DFT results

r2SCAN+rVV10, from the optical spectrum run on cubic Li2PdSn (space group F-43m) finished: intraband plasma frequency = 7.39 eV
DFT-r2SCAN run on trigonal ZnBe2Se3 (space group P3m1) finished: V/N = 19.0 A^3/atom
DFT-HSE06 run on tetragonal ZrO2, window: 120 400 finished: HSE06 phonon frequency ω of the strongest Raman-active mode with 120 < ω < 400 cm⁻¹ = 293 cm⁻¹, dS/dΩ of the strongest Raman line within 120–400 cm⁻¹ (HSE06) = 250.9 10⁻⁹ per cm and steradian, total Raman dS/dΩ (HSE06, non-LO modes, 120–400 cm⁻¹) = 331.7 10⁻⁹ per cm and steradian, Raman area ratio A_peak/A_total (strongest peak within 120–400 cm⁻¹ over full spectrum, HSE06) = 48 %, highest Γ-point phonon frequency without LO–TO splitting (HSE06) = 660 cm⁻¹; vs experiment: highest zone-centre phonon = 648 cm⁻¹ (tetragonal, powder, Raman spectroscopy)
r2SCAN+rVV10 run on cubic Tl2Mg8Te9 (space group Pm-3m), (111) facet finished: ionization potential (IP) = 5.14 eV